{"formula": "hexagonal HfNi6Zn intermetallic", "sg": "P-6m2", "xc": "GGA-PBEsol", "V/N [A^3/atom]": 11.8}
{"formula": "hexagonal lanthanum rhodium arsenide (La2RhAs2)", "sg": "P6_3/mmc", "xc": "r2SCAN+rVV10", "V/N [A^3/atom]": 24.8}
{"formula": "tetragonal Pb4SSe2Te", "sg": "P4/mmm", "xc": "GGA-PBEsol", "V/N [A^3/atom]": 29.1}
{"formula": "chalcopyrite CuInTe2", "measured": "volume 29.33 Å³/atom (diffraction)", "xc": "PET-OMat-S (machine-learned potential)", "V/N [A^3/atom]": 31.2}
{"formula": "LaPdNiSb2", "sg": "P4/nmm", "xc": "PET-OMat-S (machine-learned potential)", "V/N [A^3/atom]": 21.6}
{"formula": "Nb3Pd2Al3", "sg": "P-62m", "xc": "GGA-PBEsol", "V/N [A^3/atom]": 16.6}
{"formula": "Sc4Pd2AgIn", "sg": "R-3m", "xc": "SevenNet-l3i5 (machine-learned potential)", "V/N [A^3/atom]": 19.9}
{"formula": "orthorhombic Rh6Ni5Pt3 intermetallic", "sg": "Amm2", "xc": "PET-OMat-S (machine-learned potential)", "V/N [A^3/atom]": 13.4}
{"formula": "InAl3Ga2Se5S", "sg": "Cm", "xc": "PET-OMAD-S+D3(BJ) (machine-learned potential)", "V/N [A^3/atom]": 23.3}
{"formula": "monoclinic CsRbHOCl", "sg": "Cm", "xc": "HSE06", "V/N [A^3/atom]": 27.7}
{"formula": "hexagonal Sc6PtSeS", "sg": "P-6", "xc": "MS0", "V/N [A^3/atom]": 19.9}
{"formula": "monoclinic Ba2GeNAs", "sg": "P2_1/m", "xc": "HSE06", "V/N [A^3/atom]": 26.8}